According to HSE, monoclinic SrMgO4 in No. 5 has a theoretical E_gap of 4.93 eV.

According to optB86b-vdW, tetragonal Y4Cu4O4SSe3 in No. 99 has a theoretical E_gap of 1.50 eV.

According to revPBE0, ZnGeAs2 in Pna21 has a theoretical E_gap of 1.78 eV. When ZnGeAs2 (I-42d) is measured, the band gap is 1.15 eV.

According to PBEsol+DMFT, tetragonal CoPdSi in No. 129 has a theoretical E_gap of 0.00 eV.

At the BEEF-vdW level, hexagonal YPtGe in No. 186 shows a theoretical E_gap of 0.00 eV.

At the LDA (VWN) level, tetragonal W4Rh in No. 87 shows a theoretical E_gap of 0.00 eV.

According to GW (G0W0@HSE06), RbKSe in P42/mmc has a theoretical E_gap of 3.64 eV.

At the rVV10 level, hexagonal TiNiCuAl in No. 186 shows a theoretical E_gap of 0.00 eV.

According to PBEsol+D3(BJ), MgO (shear strain of +4.5% between the [001] and [110] directions) has a theoretical E_gap of 4.49 eV. Measurements on unstrained MgO (rock salt, Fm-3m) find a band gap of 7.7 eV.

At the HSE12 level, Zr2Ru3PdSi3 in Amm2 shows a theoretical E_gap of 0.00 eV.

At the B3LYP level, Ga2AlN3 in I-4m2 (at 7.5 GPa) shows a theoretical E_gap of 4.49 eV. In the lab, Ga2AlN3 (alloy, P63mc) shows a band gap of 4.09 eV (film, photoluminescence peak).

At the HSE level, C49 ZrSi2 (biaxially strained by -1% in the (001) plane) shows a theoretical E_gap of 0.00 eV. Measurements on unstrained ZrSi2 (Cmcm) find a band gap of 0 eV (metallic, no gap).